{"formula": "MgFe2Pd9", "sg": "P4/mmm", "xc": "N12", "net magnetic moment [μB per atom]": 0.67}
{"formula": "ScIrCo2", "sg": "P4/mmm", "case": "same cell size and shape as ScIrRh2", "xc": "HSEsol", "net magnetic moment [μB per atom]": 0.92}
{"formula": "MnFeRhGe", "sg": "F-43m", "case": "-0.8% equibiaxial strain in (111)", "xc": "DFT-PBEsol", "net magnetic moment [μB per atom]": 1.01}
{"formula": "cubic Laves phase YCo2", "sg": "Fd-3m", "case": "-0.8% equibiaxial strain in (111)", "xc": "mBEEF", "net magnetic moment [μB per atom]": 0.60, "lab value": "unstrained YCo2 (amorphous): saturation moment per atom = 1.07 μB (approximate, moment per Co atom)"}
{"formula": "Mg2CoO3", "sg": "Immm", "xc": "DFT-HSE06", "remark": "not the ground state; doubtful: a reported test of magnetic order or of stability may not show what is said of it", "net magnetic moment [μB per atom]": 0.00}
{"formula": "TiVSn2S8", "sg": "P2/m", "case": "-1% equibiaxial strain in (001)", "xc": "r²SCAN+D3(BJ)", "net magnetic moment [μB per atom]": 0.08}
{"formula": "CaCo2As2", "sg": "I4/mmm", "xc": "DFT-HSE06", "net magnetic moment [μB per atom]": 0.38}
{"formula": "YFeNi4", "sg": "F-43m", "xc": "rMS-RPBEl", "net magnetic moment [μB per atom]": 0.76, "lab value": "YFeNi4 (P6/mmm): saturation moment per atom = 0.597 μB"}
{"formula": "CoNi", "sg": "Pm-3m", "xc": "optB86b-vdW", "net magnetic moment [μB per atom]": 1.13, "lab value": "CoNi (alloy, Fm-3m): saturation moment per atom = 1.235 μB (magnetic induction)"}
{"formula": "Co9ZnGa2", "sg": "P4/mmm", "case": "pressure: 12 GPa", "xc": "DFT-PBEsol", "net magnetic moment [μB per atom]": 1.01}
{"formula": "Ti2Cr2CN3", "sg": "Cmm2", "case": "+1.5% uniaxial strain along [001]", "xc": "SCAN+rVV10", "net magnetic moment [μB per atom]": 0.00}
{"formula": "NiNbO3", "sg": "R-3c", "xc": "DFT-HSE06", "net magnetic moment [μB per atom]": 0.20}
{"formula": "Zr5MnSb3", "sg": "P63/mcm", "case": "ferromagnetically ordered", "xc": "MS-B86bl", "net magnetic moment [μB per atom]": 0.27}
{"formula": "CsRb2RhO4", "sg": "I-4m2", "case": "-3% strain along [001], no Poisson relaxation", "xc": "DFT-r2SCAN", "net magnetic moment [μB per atom]": 0.25}
{"formula": "FeIr3", "sg": "Pm-3m", "case": "+0.75% [110] uniaxial strain", "xc": "DFT-PBEsol", "net magnetic moment [μB per atom]": 0.00}
{"formula": "LiMnSbO", "sg": "Pmma", "xc": "DFT-PBEsol", "net magnetic moment [μB per atom]": 0.00}
{"formula": "iron monoaluminide", "sg": "Pnma", "xc": "PBEsol+SOC", "net magnetic moment [μB per atom]": 0.90}
{"formula": "RuCo2NiGe2", "sg": "P3m1", "case": "same cell size and shape as RuCo2NiSi2", "xc": "DFT (LDA)", "net magnetic moment [μB per atom]": 0.08}
{"formula": "Cu2MnSiS3Se", "sg": "Cm", "case": "pressure: 5 GPa", "xc": "rSCAN", "net magnetic moment [μB per atom]": 0.62}
{"formula": "CrPt5", "sg": "P4/mmm", "xc": "DFT (LDA)", "net magnetic moment [μB per atom]": 0.00}
{"formula": "Fe3Ge2", "sg": "R-3m", "case": "collinear up-up-down state", "xc": "TASK", "net magnetic moment [μB per atom]": 0.50, "lab value": "Fe1.5Ge (alloy, Ni2In type, P63/mmc): saturation moment per atom = 0.84 μB"}
{"formula": "Sc3Cu4", "sg": "I4/mmm", "case": "-1.6% equibiaxial strain in (001)", "xc": "HISS", "net magnetic moment [μB per atom]": 0.14}
{"formula": "Mo2V2STe7", "sg": "P3m1", "case": "+1% uniaxial strain along [0001]", "xc": "TASK", "net magnetic moment [μB per atom]": 0.18}
{"formula": "Pd3NiAu2", "sg": "P4/mmm", "case": "spins alternating (100) planes", "xc": "BLYP", "net magnetic moment [μB per atom]": 0.00}